{"formula": "CuAlSiO4", "sg": "I2_12_12_1, no. 24", "case": "under 3 GPa", "xc": "DFT (PBEsol)", "cell volume per atom [A^3/atom]": 10.6}
{"formula": "TbMnHg3", "sg": "Pm-3m, no. 221", "xc": "DFT (PBE)", "cell volume per atom [A^3/atom]": 22.7}
{"formula": "Cs2Sn2Cl3Br3", "sg": "P-4m2", "case": "+2.4% uniaxial strain along [100]", "xc": "MACE-MPA-0+D3(BJ) (machine-learned potential)", "cell volume per atom [A^3/atom]": 37.3}
{"formula": "Mn2PdAu", "sg": "Fm-3m", "xc": "DFT-LDA", "remark": "not the ground state", "cell volume per atom [A^3/atom]": 14.6}
{"formula": "Sn3Ge3N8", "sg": "C2", "case": "+0.5% uniaxial strain along [100]", "xc": "r2SCAN meta-GGA", "cell volume per atom [A^3/atom]": 13.1}
{"formula": "Mg3CdO4", "sg": "Pm-3m, no. 221", "case": "under 4.5 GPa", "xc": "DFT-LDA", "cell volume per atom [A^3/atom]": 10.1}
{"formula": "In6GaAlN8", "sg": "Pm, no. 6", "case": "(001) plane strained biaxially by -0.5%", "xc": "SevenNet-l3i5+D3(BJ) (machine-learned potential)", "cell volume per atom [A^3/atom]": 14.5}
{"formula": "Sr2CaO3", "sg": "P-3m1, no. 164", "case": "(0001) plane strained biaxially by +1.2%", "xc": "revPBE+D3", "cell volume per atom [A^3/atom]": 16.4}
{"formula": "HfZrTiN3", "sg": "Imm2", "case": "+1.6% uniaxial strain along [100]", "xc": "DFT (PBEsol)", "cell volume per atom [A^3/atom]": 11.0}
{"formula": "octalithium stannate (Li8SnO6)", "sg": "R-3, no. 148", "experiment": "volume = 8.77 Å³/atom (diffraction)", "xc": "rigid-ion Morse (force field)", "cell volume per atom [A^3/atom]": 8.9}
{"formula": "Cd3BiSbAs2", "sg": "P-6m2", "xc": "r2SCAN meta-GGA", "cell volume per atom [A^3/atom]": 34.1}
{"formula": "NaBaZrBiO6", "sg": "F-43m", "xc": "DFT (PBEsol)", "cell volume per atom [A^3/atom]": 14.4}
{"formula": "LiSrLaNb3O9", "sg": "P3m1", "xc": "DFT (PBE)", "cell volume per atom [A^3/atom]": 13.2}
{"formula": "Cr3GeO8", "sg": "Pmmm", "xc": "DFT (PBE)", "cell volume per atom [A^3/atom]": 9.7}
{"formula": "GeSi2N4", "sg": "Imma, no. 74", "case": "under uniaxial strain of +2.4% in the [100] direction", "xc": "CHGNet 0.3.0 (machine-learned potential)", "cell volume per atom [A^3/atom]": 9.2}
{"formula": "SnGe3SeTe3", "sg": "Cm, no. 8", "case": "(001) plane strained biaxially by -2%", "xc": "DFT (PBE)", "cell volume per atom [A^3/atom]": 27.5}
{"formula": "rutile stannic oxide", "sg": "P4_2/mnm, no. 136", "case": "(001) plane strained biaxially by +2%", "experiment": "unstrained SnO2 (P42/mnm): volume = 11.91 Å³/atom (diffraction)", "xc": "DFT-LDA", "cell volume per atom [A^3/atom]": 12.2}
{"formula": "Hf3GeO8", "sg": "Cmmm", "case": "at 9 GPa", "xc": "PET-OMat-S (machine-learned potential)", "cell volume per atom [A^3/atom]": 10.2}
{"formula": "NbFe3", "sg": "Fm-3m", "xc": "DFT (PBE)", "cell volume per atom [A^3/atom]": 12.8}
{"formula": "WMo3S8", "sg": "P-6m2", "case": "-1% biaxial strain in the (0001) plane", "xc": "GFN1-xTB (tight binding)", "remark": "doubtful: it relaxed to a cell whose proportions differ from the given one's by over 8%", "cell volume per atom [A^3/atom]": 17.3}
{"formula": "omega-titanium", "case": "(11-20) plane strained biaxially by +0.8%", "experiment": "unstrained Ti (P63/mmc): volume = 17.66 Å³/atom (diffraction)", "xc": "DFT (PBEsol)", "cell volume per atom [A^3/atom]": 16.6}
{"formula": "MgCr6Al2GaAs3", "sg": "P-6m2, no. 187", "case": "(0001) plane strained biaxially by -1%", "xc": "DFT (PBE)", "cell volume per atom [A^3/atom]": 13.9}
{"formula": "K5CuSb2", "sg": "R-3m, no. 166", "case": "(0001) plane strained biaxially by +1.2%", "xc": "PET-OMat-S (machine-learned potential)", "cell volume per atom [A^3/atom]": 37.6}
{"formula": "In2GaAl2P5", "sg": "Cm, no. 8", "case": "(001) plane strained biaxially by -2%", "xc": "MACE-MPA-0 (machine-learned potential)", "cell volume per atom [A^3/atom]": 22.5}